Simulation summary

With isotropic Eliashberg theory in r²SCAN, we obtain for ε-Cu3Sn (Pmmn) an isotropic Eliashberg Tc (r2SCAN) of 0.0 K. In experiments on Cu3Sn (phase not stated), the superconducting temperature is 1.31 K. With DFT-r2SCAN, we obtain for the (21-31) surface of Sm6CrO12 (R-3) (no spin) an E_surf of 0.45 J/m^2. With r²SCAN+U, we obtain for Tl2HfMo3O12 (R32) a net spin moment of 0.00 Bohr magnetons per atom. With r²SCAN+rVV10, we obtain for K2LiS2SbSe2 (Fmm2) a crystal density of 3.43 g/cm3 and a cohesive energy of 3.24 eV/atom. Calculations on NNb2 (Pnnm) with DFT-r2SCAN yield a decomposition energy (negative if stable) of 37 meV per atom and a total density of states (TDOS) at EF of 0.45 per eV per atom. Calculations on perovskite CMgNi3 with r²SCAN, quasi-harmonic to first order yield a r²SCAN orientation-averaged coefficient of linear thermal expansion at 300 K of 9.0 ppm/K, a r2SCAN average linear TEC in the range 300–1000 K of 10.2 ppm/K, an average Grüneisen parameter at 300 K (r2SCAN) of 1.50 and an αV BT (300 K, r²SCAN) of 4.94 MPa/K. Calculations on InSbSe (P2/m) (wavelength: 980, thickness: 1000, diameter: 20, bias: 1, gap: HSE06, bands: semilocal) with HSE06, with r²SCAN's spin-orbit correction yield a calculated energy gap of the photodiode's absorbing layer of 0.43 eV. With DFT-r2SCAN, we obtain for As10Be10MgMn4 (C2/m) an E_f of -0.29 eV/atom. With DFT-r2SCAN, we obtain for Cs2TiSnW2O8(AsO4)2 (P1) a crystal density of 4.50 g/cm3, a decomposition energy (negative if stable) of 41 meV per atom and a cohesive energy of 5.30 eV/atom. With r²SCAN, for the best-conducting or the mean polarisation, we obtain for Ga3Li (P4_2/mnm) a lowest plasmon excitation energy (polarization-averaged or polarized along the best-conducting direction) of 13.25 eV. Calculations on Fe2O3 (C2/m) (element: Fe) with harmonic phonons (r²SCAN+U, with PBEsol+U's Born charges) yield a minimum Γ-point optical phonon frequency using r2SCAN with a Hubbard U correction (imaginary modes negative) of 111 1/cm, a r2SCAN+U maximum zone-center phonon frequency without the nonanalytic correction of 758 1/cm, a wavenumber of the softest cell-doubling mode from r²SCAN+U (negative when imaginary) of 61 1/cm, a frequency of the most unstable phonon mode from r²SCAN+U (negative, or 0 if all modes are stable) of 0 1/cm, a highest r2SCAN+U phonon frequency of 786 1/cm and an average phonon frequency (r2SCAN+U) of 363 1/cm. Experiment gives Fe2O3 (corundum-type alpha, R-3c) a highest zone-centre phonon of 610 cm⁻¹ (powder, Raman spectroscopy). With DFT-r2SCAN, we obtain for As2CaO6(11-22) (P-31m) an E_surf of 0.95 J/m^2.